Compound & Space group & System & lab value & Method & Remark & Result \\
\hline
(010)-oriented orthorhombic MoFeP surface & Pnma, no. 62 & 7.3-Å-thick slab & - & DFT (PBEsol) & doubtful & surface energy per unit area 3.2 J/m² \\
Pd$_{2}$Pt$_{2}$Br$_{7}$Cl & - & 2D slab & - & hybrid DFT (HSE06) & doubtful: it includes the strain energy of another functional's geometry & E$_{mix}$ (reference: PdPtCl$_{4}$ and PdPtBr$_{4}$ sheets of the same type) 0.046 meV atom⁻¹ \\
L10 NiFe & P4/mmm & - & NiFe (alloy, Fm-3m): saturation moment per atom = 1.64 μB (magnetic induction) & DFT (PBEsol) & - & total magnetic moment per atom 1.6 μB/atom \\
WS2 & P63/mmc & sheet, 2 layers & WS2 (R3m): ionisation energy = 5.74 eV (film, 1 layer) & SCAN & - & ionization energy 5.5 eV \\
NiSeS & P21/c & (001) surface, 8.6 Å film & - & DFT (PBE) & - & work function 4.7 eV \\
tetragonal ordered In$_{0.5}$Ga$_{0.5}$N & I-42d, no. 122 & neutral Ga-site vacancy, 32-atom simulation cell & - & mBJ & - & net spin magnetic moment per cell 3 μB; maximum site-projected spin moment 0.542 μB \\
NaLiGeTeO6 & R3 & In substituting for Ge, 1 in 4 & - & DFT (r2SCAN) & - & net spin magnetic moment per cell 0.999 μB; maximum site-projected spin moment 0.117 μB \\
TaSe$_{2}$ & - & substitutional Y impurity at the Ta site in a sheet, 25% Y doping & - & optB88-vdW & - & work function 5.8 eV \\
MnFeCo2 & Immm & (010) surface, 8.1 Å film & - & DFT (PBEsol) & - & DOS near E$_{F}$ (about ±0.2 eV) 1.014 states/eV per atom; spin polarisation in the vicinity of the Fermi level -39.55 %; maximum site-projected spin moment 3.442 μB \\
NaLiGa2Te4 & I-4 & (100) surface, 13.5 Å film & - & DFT (r2SCAN) & - & ionization energy 5.5 eV \\
diamond cubic Si & Fd-3m & (110) surface, 3.9 Å film, hydrogen-capped & - & DFT (PBE) & - & slab thickness between the outermost non-H nuclei 1.897 angstrom; smallest separation between two non-hydrogen atoms 2.354 angstrom \\
tetragonal Pt$_{2}$Ni$_{2}$Si$_{3}$Ge & I4mm, no. 107 & - & - & PET-OMat-S (machine-learned potential) & - & bulk modulus 158 GPa \\
HfZrTi4N6 & C2 & - & - & DFT (PBEsol) & - & formation energy from the elements -1.9 eV per atom \\
(110)-oriented tetragonal VAu$_{4}$ surface & I4/m, no. 87 & 13.8-Å-thick slab & - & DFT (PBE) & - & total magnetic moment per atom 0.5 μB/atom \\
GaS & - & Te substituting for S in a sheet, 1 in 18 & - & DFT (PBE) & doubtful & ionization energy 6.1 eV \\
cubic TiTaNi$_{4}$ & F-43m, no. 216 & neutral Ti-site vacancy, 24-atom cell, chemical potentials of the pure elements & - & vdW-DF-C09 & doubtful: it includes the strain energy of another functional's geometry & E$_{f}$ 2.8 eV \\